Computed values

Calculations on RuGa2 (Fddd, orthorhombic) with HSE06 yield a volume of 13.9 Å^3/atom.
With MS2, we obtain for β-beryllium diiodide a volume of 36.2 Å^3/atom. In experiments on BeI2 (I41/acd), the volume is 33.01 Å³/atom (diffraction).
Calculations on Ru2VGe (Fm-3m) with HSE06+D3 yield a volume of 12.8 Å^3/atom.
Calculations on tetraboron carbide (B4C) (Cm, monoclinic) (structure from r2SCAN relaxation) with AFQMC (remark: in a supercell of 15 atoms, carried to the infinite crystal by the RPA) yield a volume of 7.2 Å^3/atom.
With PBEsol, we obtain for EuGa2Se4 (Fddd, orthorhombic) a volume of 25.2 Å^3/atom. In experiments on it, the volume is 26.18 Å³/atom (diffraction).
Calculations on niobium(V) fluoride (NbF5) (C2/m, monoclinic) with r²SCANh yield a volume of 14.4 Å^3/atom. As measured, it has a volume of 14.72 Å³/atom (diffraction).
Calculations on thulium orthophosphate (TmPO4) (I4_1/amd, tetragonal) with rev-vdW-DF2 yield a volume of 11.6 Å^3/atom. As measured, it has a volume of 11.62 Å³/atom (diffraction).
Calculations on C40 tantalum disilicide with MACE-MPA-0 (a learned potential that was trained on PBE), at its own relaxed structure and not DFT's yield a volume of 14.5 Å^3/atom. Experiment gives it a volume of 14.47 Å³/atom (diffraction).
Calculations on Sr2Si5N8 (Pmn2_1, orthorhombic) with revPBE+D3 yield a volume of 12.1 Å^3/atom.
With revPBE, we obtain for CsLu7Se11 (Cmce, orthorhombic) a volume of 30.0 Å^3/atom. In the lab, CsLu7Se11 (Cmce) shows a volume of 28.19 Å³/atom (293 K, diffraction).
Calculations on CeNi2Al3 (P6/mmm, hexagonal) with B3LYP yield a volume of 17.0 Å^3/atom.
Calculations on Dy-211 (BaDy2CuO5) with BLYP yield a volume of 14.6 Å^3/atom. Experiment gives it a volume of 13.73 Å³/atom (diffraction).
With LAK, we obtain for Tm2CdS4 thiospinel a volume of 25.2 Å^3/atom.
Calculations on CaC2-type lutetium dicarbide with PBE0 yield a volume of 12.8 Å^3/atom.
Calculations on CsYTe3O8 (R-3) with vdW-DF-cx yield a volume of 17.1 Å^3/atom. In experiments on it, the volume is 17.48 Å³/atom (298 K, diffraction).
Calculations on iridarsenite (iridium diarsenide) with vdW-DF2 yield a volume of 20.0 Å^3/atom. Measurements on it find a volume of 17.34 Å³/atom (diffraction).
With r²SCAN, we obtain for YbVO4 (I41/amd) a volume of 12.8 Å^3/atom. Experimentally, YbVO4 (I41/amd) has a volume of 12.87 Å³/atom (diffraction).
Calculations on thio-LISICON Li4GeS4 with r²SCANh yield a volume of 18.6 Å^3/atom. In the lab, it shows a volume of 18.59 Å³/atom (diffraction).
Calculations on MgCu2-type ScNi2 with r²SCAN yield a volume of 13.4 Å^3/atom. In the lab, ScNi2 (Fd-3m) shows a volume of 13.84 Å³/atom (diffraction).
Calculations on half-Heusler DyNiSb with AM05 yield a volume of 20.4 Å^3/atom. As measured, it has a volume of 20.92 Å³/atom (diffraction).
With optB86b-vdW, we obtain for Heusler Ni2VGa a volume of 11.9 Å^3/atom. As measured, Ni2VGa (Fm-3m) has a volume of 12.23 Å³/atom (diffraction).
With optB88-vdW, we obtain for SrSn2Se4 (Fdd2, orthorhombic) a volume of 30.3 Å^3/atom. Experimentally, it has a volume of 28.99 Å³/atom (293 K, diffraction).
With HSE06, we obtain for lacunar spinel GaV4Se8 (F-43m, cubic) a volume of 21.1 Å^3/atom. In the lab, it shows a volume of 20.02 Å³/atom (diffraction).
With revPBE+D3, we obtain for orthorhombic perovskite lanthanum scandium oxide a volume of 13.3 Å^3/atom. When it is measured, the volume is 13.31 Å³/atom (diffraction).
With revTPSS, we obtain for Pb3BiV3O12 (Cc, monoclinic) a volume of 16.6 Å^3/atom.
Calculations on ferrous orthosilicate (Fe2SiO4) (Pnma, orthorhombic) with vdW-DF2 yield a volume of 11.9 Å^3/atom. Experiment gives Fe2SiO4 (Pnma) a volume of 10.96 Å³/atom (296 K, diffraction).
With RPBE, we obtain for 1T-ferrous iodide a volume of 42.6 Å^3/atom.
With rev-vdW-DF2, we obtain for Ag2PdO2 (Immm, orthorhombic) a volume of 13.7 Å^3/atom. In experiments on Ag2PdO2 (Immm), the volume is 13.56 Å³/atom (diffraction).
With LDA, we obtain for manganese distannide (MnSn2) (I4/mcm, tetragonal) a volume of 18.1 Å^3/atom. Measurements on MnSn2 (I4/mcm) find a volume of 19.94 Å³/atom (157 K, diffraction).
Calculations on chalcopyrite manganese germanium diarsenide with PBEsol yield a volume of 22.4 Å^3/atom.
Calculations on monoclinic copper(II) oxide with vdW-DF3-opt2 yield a volume of 10.9 Å^3/atom. Measurements on it find a volume of 10.11 Å³/atom (diffraction).
With r²SCANh, we obtain for marcasite iron ditelluride (Pnnm, orthorhombic) a volume of 21.2 Å^3/atom. Experiment gives it a volume of 21.44 Å³/atom (diffraction).